According to RPBE, SrBi (P63/mmc) (compare: mixture) has a volume calculated with the RPBE functional of 41.99 A^3/atom and a RPBE enthalpy of formation ΔHf at 0 K of -0.816 eV/atom. At the RPBE level, LiCo2Ge (Fm-3m) (compare: mixture) shows a volume calculated with the RPBE functional of 11.29 A^3/atom and a RPBE enthalpy of formation ΔHf at 0 K of -0.162 eV/atom. In experiments on LiCo2Ge (Fm-3m), the volume is 11.41 Å³/atom (diffraction). At the RPBE level, SrZn4Al (Cmmm) (compare: mixture) shows a volume calculated with the RPBE functional of 20.07 A^3/atom and a RPBE enthalpy of formation ΔHf at 0 K of -0.213 eV/atom. At the RPBE level, LiRuIn2 (Fm-3m) (compare: mixture) shows a volume calculated with the RPBE functional of 17.84 A^3/atom and a RPBE enthalpy of formation ΔHf at 0 K of -0.112 eV/atom. Experimentally, it has a volume of 16.69 Å³/atom (diffraction). According to RPBE, LuCu3(BO3)2 (R-3) (compare: mixture) has a volume calculated with the RPBE functional of 11.83 A^3/atom and a RPBE enthalpy of formation ΔHf at 0 K of -1.665 eV/atom. At the RPBE level, Cu4Zn3Ga (Im-3m) (compare: elements) shows a volume calculated with the RPBE functional of 13.63 A^3/atom and a RPBE enthalpy of formation ΔHf at 0 K of -0.080 eV/atom. At the RPBE level, NdNiAs (P63/mmc) (compare: mixture) (remark: 4f levels left out) shows a volume calculated with the RPBE functional of 20.35 A^3/atom and a RPBE enthalpy of formation ΔHf at 0 K of -0.987 eV/atom. According to RPBE, SrNiSb (P-6m2) (compare: mixture) has a volume calculated with the RPBE functional of 26.67 A^3/atom and a RPBE enthalpy of formation ΔHf at 0 K of -0.627 eV/atom.